ordered Hf$_{0.75}$Zr$_{0.25}$S$_2$ (space group P2/m) was studied in GLLB-SC, where its harmonic average of the effective mass of holes over crystal directions equals 0.731 m₀.

Within r²SCAN, CoZnO$_3$ (space group R-3) is found to have a magnetic moment per atom of 0.20 μ_B/atom.

Within GGA-PBE, ordered InP$_{0.5}$As$_{0.25}$Sb$_{0.25}$ (space group Amm2) (remark: without LO-TO splitting) is found to have an ω$_{max}$(Γ) of 283 cm-1.

A sheet of Si3H (+2% biaxial strain in its plane) was studied in LDA (remark: without LO-TO splitting), where its ω$_{max}$(Γ) equals 2099 cm-1.

Within GGA-PBEsol, Fe$_3$Li$_3$Se$_4$ (space group Cm) (remark: not the ground state) is found to have a crystal density of 4.475 g/cm^3, a nearest-neighbor distance averaged over all atoms of 2.461 Å, an a-axis lattice constant of 10.00 Å, a lattice parameter b of 9.417 Å, a lattice parameter c of 3.974 Å and a lattice angle β of the conventional cell of 91.78 degrees.

Zn$_4$ZrBi$_2$As$_2$ (space group P4/mmm) was studied in MACE-MPA-0 (machine-learned potential), where its elastic stiffness coefficient c$_{44}$ equals 11.33 GPa.

InAlSb2 (space group Cm) (+2% uniaxial strain along [010]) was studied in LDA, where its calculated band gap equals 0.00 eV.

Within rev-vdW-DF2, a sheet of In2TeSe is found to have a calculated lowest direct bandgap of 1.049 eV.

ordered HfGe$_{0.5}$Si$_{0.5}$Se (space group P-4m2) (on the lattice of Hf2GeSiTe2) was studied in GGA-PBE (remark: doubtful: it relaxed to a cell whose proportions differ from the given one's by over 8%), where its density of states N(E) averaged over approximately E$_F$ ± 0.2 eV equals 0.216 states/eV per atom.

Cd2AsH (space group P4/mmm) was studied in GGA-PBEsol, where its volume per atom equals 17.8 Å3/atom.

ordered Ga$_{0.5}$Al$_{0.5}$Sb (space group Cm) was studied in AM05, where its volume per atom equals 23.0 Å3/atom.

Within rev-vdW-DF2, ordered Ga$_{0.5}$Al$_{1.5}$BN$_3$ (space group Cm) is found to have an a-axis lattice constant of 14.36 Å, a lattice parameter b of 2.783 Å, a lattice parameter c of 7.877 Å, a crystal density of 3.174 g/cm^3, a nearest-neighbor distance averaged over all atoms of 1.649 Å and a lattice angle β of the conventional cell of 121.6 degrees.

Within GGA-PBEsol, W3Pt (space group Pm-3m) is found to have a density of states N(E) averaged over approximately E$_F$ ± 0.2 eV of 0.742 states/eV per atom and a Fermi-surface average of v$_F$ of 6.304 10⁵ m/s.

Ba$_2$ZrPbO$_6$ (space group P4/mmm) (+3% uniaxial strain along [001]) was studied in LDA (VWN) (remark: doubtful: the gap is so narrow that the bands may be inverted), where its effective mass of electrons equals 0.18 m₀.

monoclinic GeBiSbTe4 (space group C2/m, No. 12) (-0.5% equibiaxial strain in (010)) was studied in r²SCAN, where its calculated band gap equals 0.00 eV. Measurements on unstrained GeBiSbTe4 (trigonal, R-3m) find a band gap of 0.2 eV.

Within LDA, SnO2 (space group P3221) is found to have a volume per atom of 14.3 Å3/atom. Experimentally, SnO2 (P42/mnm) has a volume of 11.91 Å³/atom (diffraction).